| Crystal | Space group | System | Theory | Remark | Result | measured |
|---|---|---|---|---|---|---|
| B1 lead telluride | - | - | r²SCAN | - | V/N 35 Å3/atom | volume = 33.61 Å³/atom (298 K, diffraction) |
| HfNbN2 | C2 | - | DFT-LDA | - | density of electronic states g(E) within roughly 0.4 eV on either side of the Fermi level 0.334 states/eV per atom | - |
| KMoS2 | P-1 | -2% [100] uniaxial strain | GGA-PBEsol | - | theoretical direct band gap 0.919 eV | - |
| rock-salt CdS | Fm-3m | - | GGA-PBE | - | bulk modulus B 72 GPa | CdS (P63mc): bulk modulus = 62 GPa |
| Zn3STe2 | P3m1 | - | PET-OMat-S (machine-learned potential) | - | C44 20.77 GPa; Hill-averaged Poisson ratio 0.287; longitudinal wave speed c_L in a polycrystal 3.970 km/s; transverse elastic wave velocity in the polycrystal 2.171 km/s; Debye temperature from elastic constants 242.2 K | - |
| Y2Lu5GaN8 | P4/mmm | - | GGA-PBE | doubtful: it includes the strain energy of another functional's geometry | formation energy -1.5 eV atom⁻¹ | - |
| HgPbSe2 | P3m1 | - | GGA-PBEsol | - | effective mass of electrons 0.12 mₑ | - |
| ordered Sn0.5Ge0.125Si0.375 | R3m | - | PET-OMat-S (machine-learned potential) | - | V/N 28 Å3/atom | - |
| ordered MgS0.25Te0.75 | P-4m2 | (001) plane strained biaxially by +1.5% | GW (G0W0@PBEsol) | - | theoretical band-gap energy 3.2 eV | - |
| Mg2CdZn3O6 | P3m1 | - | MACE-MPA-0 (machine-learned potential) | - | V/N 13 Å3/atom | - |
| ordered Hf1.5Zr1.5Al3C5 | P-3m1 | - | r²SCAN | - | density of electronic states g(E) within roughly 0.4 eV on either side of the Fermi level 0.082 states/eV per atom | - |
| HfZr2Nb2N5 | Cm | - | GGA-PBEsol | - | minimum first-shell coordination distance d_min of Hf 2.157 angstrom; maximum first-shell Hf–neighbour separation r_max 2.290 angstrom | - |